1. ORbTl (space group C2/m): optB86b-vdW mean atomic volume 25.3 A^3/atom
2. GdNi2Al3 (space group P6/mmm): DFT (r2SCAN) mean atomic volume 15.8 A^3/atom
3. Cl2La2Sb (space group P-3m1): r2SCAN+rVV10 mean atomic volume 30.1 A^3/atom
4. AgAlCdTe3 (space group Cm): r2SCAN+rVV10 mean atomic volume 31.7 A^3/atom
5. Br6Hg2Mn (space group P-31m): r2SCAN+rVV10 mean atomic volume 28.5 A^3/atom
6. Bi3Br2NaO4 (space group Cmcm): DFT (r2SCAN) mean atomic volume 19.7 A^3/atom
7. CuIrSc (space group Imma): DFT (r2SCAN) mean atomic volume 15.4 A^3/atom
8. N8Si5Sr2 (space group Cc): DFT (r2SCAN) mean atomic volume 12.5 A^3/atom
9. Cs12Pb11HgBr24Cl12 (space group C2/m): HSEsol mean atomic volume 35.9 A^3/atom
10. CdGa4P4S (space group R3m): HSE06+D3 mean atomic volume 20.5 A^3/atom
11. tetragonal inverse spinel GeO4Zn2: DFT (r2SCAN) mean atomic volume 10.4 A^3/atom [experiment: GeO4Zn2 (R-3): volume 13.41 Å³/atom (diffraction)]
12. Re2TaTi (space group Fm-3m): r2SCAN+rVV10 mean atomic volume 15.5 A^3/atom
13. HfN2U (space group I41/amd): DFT (r2SCAN) mean atomic volume 13.1 A^3/atom
14. GePtSc2 (space group P21/m): DFT (r2SCAN) mean atomic volume 19.1 A^3/atom
15. Rh3Bi2S2 (space group C2/m): DFT (r2SCAN) mean atomic volume 20.1 A^3/atom
16. Ba4O16RuSn11 (space group P1): DFT (r2SCAN) mean atomic volume 19.5 A^3/atom